We ran r²SCAN on Zr3Ti2VCu2 (C2) and found that its heat of formation is 0.03 eV atom⁻¹. We ran GGA-PBEsol on Ca2In (Pnma) and found that its atomic volume is 30.8 A^3/atom. Experimentally, it has a volume of 32.53 Å³/atom (diffraction). When Mo2Co5NiAl4 (I4/mmm) is calculated with HSE06, the density of states within about 0.4 eV of the Fermi energy is 0.307 states/eV per atom. We ran rev-vdW-DF2 on zirconium(IV) molybdate (ZrMo2O8) (P-3m1) (uniaxially strained by +2% along [11-20], zero transverse strain) and found that its avg. NN distance rNN is 1.796 angstrom, its d_min(Mo–first shell) is 1.713 angstrom and its longest Mo bond length in the first coordination shell is 1.803 angstrom. When In2GaSb3 (C2/m) is calculated with PBEsol+D3(BJ), the density of states within about 0.4 eV of the Fermi energy is 0.381 states/eV per atom. We ran GGA-PBEsol on MnFe14Si (Cmmm) and found that its longest Si bond length in the first coordination shell is 2.413 angstrom. We ran LDA+SOC on Ba5Ga6 (P-6m2) (at the lattice parameters of Ba5Al6) and found that its density of states within about 0.4 eV of the Fermi energy is 0.644 states/eV per atom. When Ru2Ni3PtAl6 (P4/mmm) is calculated with GGA-PBEsol (remark: without LO-TO splitting), the highest Γ-point phonon frequency is 400 cm^-1. We ran GGA-PBEsol on Pb2Mg5S4Se3 (R3m) (at the lattice parameters of Hg2Mg5S4Se3) and found that its electron band mass is 0.81 m₀. When Rb2Li2ZrS4 (P2) (C222 ordering, 100% unlike pairs) is calculated with GGA-PBEsol, the calculated band gap is 2.86 eV. We ran GGA-PBEsol on Bi2CF2 (P-3m1) and found that its B0 is 67 GPa. We ran HSE06 on B11 TiCu (+0.75% shear, axes [110] and [001]) and found that its calculated band gap is 0.00 eV. When Nb (Im-3m) is calculated with MACE-MPA-0 (machine-learned potential), the atomic volume is 18.2 A^3/atom. Experiment gives it a volume of 18.07 Å³/atom (diffraction). When NbZr3Se6Te2 (P3m1) is calculated with rev-vdW-DF2, the heat of formation is -0.99 eV atom⁻¹. We ran GGA-PBEsol on YO2 (Fm-3m) and found that its heat of formation is -2.78 eV atom⁻¹. When Pb3SnTi2O9 (P4/mmm) (pressure: 1.5 GPa) is calculated with SCAN (remark: doubtful), the reciprocal of the direction-averaged inverse hole effective mass is 0.498 m₀. When Pt3Si (Pm-3m) is calculated with r²SCAN, the heat of formation is -0.31 eV atom⁻¹. In the lab, Pt3Si (phase not stated) shows a formation enthalpy of -211 kJ/mol (298 K). We ran r2SCAN+rVV10 on MnRhCl6 (C2) (parallel spins) and found that its atomic volume is 22.2 A^3/atom. When cubic nickel diphosphide is calculated with r²SCAN, the B0 is 155 GPa. When K2Au2SnTe4 (C222) is calculated with r²SCAN, the median ħω of optical transitions is 3.038 eV. We ran CHGNet 0.3.0+D3(BJ) (machine-learned potential) on C5H16N2O10P2 (P-1) (pressure: 1 GPa) and found that its atomic volume is 8.2 A^3/atom. In experiments on C5H16N2O10P2 (P-1) at ambient pressure, the volume is 8.76 Å³/atom (193 K, diffraction). We ran GGA-PBEsol on In2GaN3 (Immm) and found that its atomic volume is 11.6 A^3/atom. When CoPt2 (Immm) (two-up, two-down spin sequence) is calculated with GGA-PBEsol, the density of states within about 0.4 eV of the Fermi energy is 1.470 states/eV per atom and the largest atomic spin magnetic moment is 1.772 Bohr magnetons. When ordered In0.2Ga0.8As0.6Sb0.4 (Imm2) is calculated with HSE06, the calculated band gap is 0.48 eV. When Zr3In2 (R-3m) (at 2 GPa) is calculated with AM05, the density of states within about 0.2 eV of the Fermi energy is 0.991 states/eV per atom. We ran PET-OMat-S (machine-learned potential) on BaAg5 (P6/mmm) and found that its heat of formation is -0.18 eV atom⁻¹. When MnIrNiAl (Pmmm) is calculated with LDA, the B0 is 225 GPa. When WIrCoCu (F-43m) (pressure: 4 GPa) is calculated with HSE06, the density of states within about 0.2 eV of the Fermi energy is 0.420 states/eV per atom, the spin polarisation near the Fermi level is 70.45 % and the largest atomic spin magnetic moment is 1.683 Bohr magnetons. We ran GGA-PBEsol on Al2Ti2O7 (C2/m) and found that its atomic volume is 11.4 A^3/atom. When SrIrCo (Imma) is calculated with GGA-PBEsol (remark: without LO-TO splitting), the highest Γ-point phonon frequency is 204 cm^-1. We ran rev-vdW-DF2 on Hf4SnS4Se6 (P3m1) (+3% uniaxial strain along [1-100], other dimensions held) and found that its strain energy is 7.854 meV per atom and its uniaxial stress (tension positive) is 3.498 GPa. We ran SOGGA on tetragonal lanthanum orthovanadate (I41/amd) (-2% axial strain in the [100] direction) (remark: doubtful) and found that its reciprocal of the direction-averaged inverse hole effective mass is 1.399 m₀.